1. copper(II) sulphide (CuS) (space group P4/nmm, #129): DFT (PBE) cell volume per atom 18.8 Å^3/atom [experimental value: CuS (P63/mmc): volume 16.97 Å³/atom (diffraction)]
2. KRh2S2 (space group I4/mmm): DFT (PBE) crystal density 5.06 g/cm^3, energy above the lowest-energy combination of other phases 103 meV/atom, cohesive energy 4.19 eV/atom, electronic density of states at the Fermi level N(EF) 0.92 per eV per atom
3. titanium manganese beryllium silicide Ti4MnBeSi2 (space group I4/mcm, #140): r2SCAN meta-GGA E_f -0.55 eV/atom
4. strontium telluride SrTe2 (space group I4/mcm, #140): r2SCAN meta-GGA cell volume per atom 35.2 Å^3/atom
5. P4N4Cl8 (space group I-4): r²SCAN+rVV10 total magnetic moment per atom 0.00 Bohr magnetons per atom
6. beta-tellurium(VI) oxide: diffusion Monte Carlo on cohesion (with LDA's fixed nodes, against r²SCAN+rVV10) DMC correction to the cohesive energy -0.50 eV/atom
7. NbVO3(OH) (space group Cc): r²SCAN+rVV10 maximum local magnetic moment 1.91 μB, energy of the lowest non-ferromagnetic order relative to the ferromagnetic state 6.8 meV per magnetic atom
8. KLaMg2Pb2 intermetallic (space group P4/nmm, #129): r2SCAN meta-GGA total magnetic moment per atom 0.00 Bohr magnetons per atom
9. diboron trioxide (B2O3) (space group P2_12_12_1, #19): r²SCAN+rVV10 crystal density 2.32 g/cm^3, energy above the lowest-energy combination of other phases 86 meV/atom, cohesive energy 6.73 eV/atom [experimental value: B2O3 (amorphous): density 1.84 g/cm³ (glass, relative density); B2O3 (phase not stated): cohesive energy 3145.7 kJ/mol (298 K, enthalpy of atomisation at 298.15 K)]
10. rubidium potassium neptunium oxide RbK2NpO4 (space group Pmna, #53): r2SCAN meta-GGA maximum local magnetic moment 1.65 μB, absolute spin polarisation at the Fermi level 29 %
11. strontium tantalum molybdenum oxide Sr2TaMoO6 (space group I4/m, #87): HSE06 hybrid DFT cell volume per atom 13.0 Å^3/atom
12. lithium chromium fluoride Li3CrF6 (space group C2/m, #12): r²SCAN+U maximum local magnetic moment 2.40 μB, saturation magnetization 0.34 T, energy of the lowest non-ferromagnetic order relative to the ferromagnetic state 0.0 meV per magnetic atom
13. LuO8TaVY (space group P2, #3): r2SCAN meta-GGA crystal density 7.41 g/cm^3, energy above the lowest-energy combination of other phases 53 meV/atom, cohesive energy 7.01 eV/atom
14. O6RbRuSrTi (space group F-43m, #216): r2SCAN meta-GGA cell volume per atom 12.1 Å^3/atom
15. SrBeAs2 (space group Imm2): r2SCAN meta-GGA E_f -0.81 eV/atom
16. sodium osmium oxide NaOsO3 (space group Pnma, #62): DFT (PBE) crystal density 7.81 g/cm^3, energy above the lowest-energy combination of other phases -6 meV/atom, cohesive energy 5.03 eV/atom
17. BeH2 (space group I-4m2): r2SCAN meta-GGA cell volume per atom 8.6 Å^3/atom [experimental value: BeH2 (Ibam): volume 8.09 Å³/atom (diffraction)]
18. Fe2Ir2Al intermetallic (space group I4/mmm, #139), pair: Al Fe: PET-OMATPES, in a cluster expansion on structures that the potential relaxed and DFT didn't (remark: or higher) temperature for complete loss of chemical long-range order from an MLIP cluster expansion (CE) 4000 K
19. cesium potassium lithium chloride CsKLi2Cl4 (space group I-4, #82): a learned potential, harmonic, on a structure that the potential relaxed and DFT didn't lowest Γ-point optical phonon frequency from a machine-learned potential (negative if imaginary) 46 1/cm, highest Γ-point phonon frequency without LO-TO splitting (machine-learning potential) 373 1/cm, lowest phonon frequency at cell-doubling wavevectors from a machine-learning potential (negative if imaginary) -34 1/cm, MLIP minimum phonon frequency ω_min (negative if imaginary, otherwise 0) -34 1/cm, maximum phonon frequency (machine-learning potential) 412 1/cm
20. lithium aluminum vanadium oxide LiAlVO3 (space group C2/m, #12): r2SCAN meta-GGA total magnetic moment per atom 0.00 Bohr magnetons per atom
21. chromous oxide (CrO) (space group P4_2/mmc, #131): r²SCAN+U crystal density 4.80 g/cm^3, energy above the lowest-energy combination of other phases 79 meV/atom
22. Ba2MgF6 (space group I4/mmm): r2SCAN meta-GGA crystal density 5.15 g/cm^3, energy above the lowest-energy combination of other phases 6 meV/atom, cohesive energy 5.30 eV/atom
23. Ni2MoGa intermetallic (space group I4/mmm, #139): DFT (PBE) crystal density 9.09 g/cm^3, energy above the lowest-energy combination of other phases 184 meV/atom, cohesive energy 4.68 eV/atom, electronic density of states at the Fermi level N(EF) 0.99 per eV per atom
24. Co3GeO6 (space group R3): r2SCAN meta-GGA cell volume per atom 9.4 Å^3/atom